First-principles data

We ran GGA-PBEsol on kappa-Hf9W4S ((0001)-plane biaxial strain: +2%) and found that its density of states within about 0.4 eV of the Fermi level is 0.835 states/eV per atom, its energy relative to the unstrained cell is 10.85 meV/atom and its mean in-plane stress, positive in tension is 4.524 GPa.
When Pt5Te4 (P21/c) is calculated with AM05, the density of states within about 0.4 eV of the Fermi level is 0.377 states/eV per atom.
We ran GFN1-xTB (tight binding) on NbWMo2S8 (Pmm2) ([100] axis strained uniaxially by +1.6%) and found that its density of states within about 0.4 eV of the Fermi level is 0.383 states/eV per atom, its energy relative to the unstrained cell is 2.063 meV/atom and its uniaxial stress, positive in tension is 2.155 GPa.
We ran r²SCAN on Ti6Ni16Ge7 (Fm-3m) (+3.6% biaxial strain in the (110) plane) and found that its density of states within about 0.4 eV of the Fermi level is 0.680 states/eV per atom.
When FeGeSi (Ima2) (no spin) is calculated with r²SCAN (remark: doubtful), the density of states within about 0.4 eV of the Fermi level is 0.781 states/eV per atom.
When TaWSe4 (P-3m1) (under uniaxial strain of +1.6% in the [1-100] direction, other dimensions fixed) is calculated with LDA, the density of states within about 0.4 eV of the Fermi level is 0.339 states/eV per atom.
When fcc Ni (spin-polarized, FM) is calculated with GGA-PBEsol, the density of states within about 0.4 eV of the Fermi level is 1.509 states/eV per atom, the spin polarisation near the Fermi level is -66.25 %, the largest spin moment on one atom is 0.680 μB, the Drude plasma energy (mean over directions) is 7.285 eV and the resistivity times mean free path, ρλ (mean over directions) is 3.917 10⁻¹⁶ Ω m². When Ni (Fm-3m) is measured, the ordered moment is 0.62 μB (for Ni, neutron scattering), the plasma energy is 4.9 eV and the product of resistivity and mean free path is 18.3 10⁻¹⁶ Ω m² (film, 295 K, by Fuchs' model, Fuchs-Sondheimer fit of resistivity against thickness).
We ran LAK on TiNi15Al4 (P4/mmm) (remark: doubtful) and found that its density of states within about 0.4 eV of the Fermi level is 0.782 states/eV per atom.